Simulation summary

LuNbO4 in #63 was studied in WC, where its calculated lowest direct bandgap equals 4.210 eV.
CaCdAg4 in #216 was studied in GGA-PBEsol, where its bulk modulus K equals 80 GPa.
Hf2ZnN in #166 (+2.4% (0001) biaxial strain, out-of-plane dimension fixed) was studied in HSE (remark: without LO-TO splitting), where its ω_max(Γ) equals 506 1/cm.
Measurements on LuTaO4 (M'-type fergusonite, P2/a, P2/c) find a static permittivity of 16.2 (ceramic, 300 K, infrared reflectivity fit). Within GGA-PBEsol, LuTaO4 in #63 is found to have an ε_s of 9.7.
Within HSE, Ag2PbBr4 in #12 is found to have a calculated energy gap of 3.42 eV.
Experimentally, unstrained AuIn2 (Fm-3m) has a volume of 22.91 Å³/atom (diffraction). Within HSE, fluorite-type AuIn2 (-0.75% [110] uniaxial strain) is found to have an average volume per atom of 23.8 Å³/atom.
GaAl3AsP3 in #156 was studied in HISS+SOC, where its average volume per atom equals 20.8 Å³/atom.
LaOH in #166 was studied in HSE, where its calculated energy gap equals 4.14 eV.